| formula | space group | case | observed | theory | remark | result |
|---|---|---|---|---|---|---|
| Cs2SeCl6 | Fm-3m | (110) surface, 10.9 Å film | - | PET-OMat-S (machine-learned potential) | - | surface energy 0.1 J/m2 |
| Nd2O2S (neodymium oxysulfide) | P-3m1, #164 | - | - | sX-LDA | - | magnetic moment 1.2 μB/atom |
| LaBiO4(001) surface | C2/c, #15 | 8.3 Å thick film | - | HSE06 hybrid DFT | - | surface energy 1.0 J/m2 |
| TaNiGe(010) surface | Pnma, #62 | 5.6 Å thick film | - | HSE06 hybrid DFT | - | calculated band gap 0.0 eV |
| Na2LiRhCl6 | R3, #146 | neutral Rh-on-Na antisite (site 2 of 2), cell size N_atoms = 30 | - | DFT (PBEsol) | doubtful: the moment doesn't fit the electron count, so bands are partly filled on this k-mesh | net spin moment of the cell 1.022 μB; largest spin moment on one atom 0.406 μB |
| FrHPo(010) surface | Amm2, #38 | 9.4 Å thick film | - | HISS | - | calculated band gap 0.0 eV |
| MgCd3Se4 | P3m1 | neutral Mg vacancy, 32-atom cell, from the pure elements | - | DFT (PBEsol) | doubtful | formation energy 4.9 eV |
| Cs2KZrOF5 | I4mm, #107 | neutral H in an interstitial position, cell size N_atoms = 30 | - | r2SCAN meta-GGA | - | largest shift of a host atom 0.516 Å |
| Rh8PbGe5Si2 | P1, #1 | close dopant pair | - | r2SCAN meta-GGA | doubtful: the reference from which the result counts may be unsound | interaction energy of the pair (negative for attraction) -0.102 eV |
| YPo(001) surface | Fm-3m, #225 | 6.2 Å thick film | - | r²SCAN+rVV10 | - | surface energy 0.3 J/m2 |
| Hf2Zr2S7Se | P3m1 | neutral S vacancy (site 6 of 7), 48-atom cell | - | r²SCAN+D3(BJ) | - | mean outward shift of the defect site's first shell of neighbours 0.058 Å; largest shift of a host atom 0.058 Å |
| Nb6TaMo | Cmcm, #63 | - | - | PET-OMAD-S (machine-learned potential) | - | volume 17 Å³/atom |
| Ruddlesden–Popper Sr3Ti2O7 | I4/mmm | - | band gap 3.44 eV (powder, 295 K, diffuse reflectance) | B3PW91 | - | calculated widest gap near the Fermi level 3.666 eV; calculated gap between filled and empty levels 3.666 eV |
| FePd2Cu(100) surface | I4/mmm, #139 | 9.7 Å thick film | - | PET-OMat-S (machine-learned potential) | - | surface energy 1.7 J/m2 |
| RbK2SbBr6 | R3, #146 | S substitutional on Br (site 2 of 2), on 1 of 18 sublattice sites | - | HSE06 hybrid DFT | - | lattice constant a 8.149 Å; lattice constant c 21.13 Å; mean distance from the doped site to its nearest neighbour 2.327 Å; change in volume per atom -1.452 % |
| K2AuBr4 | P4/mmm | Ca substituting for K, 1 in 8 | - | r2SCAN meta-GGA | - | density of states within about 0.4 eV of the Fermi level 0.279 states/eV per atom |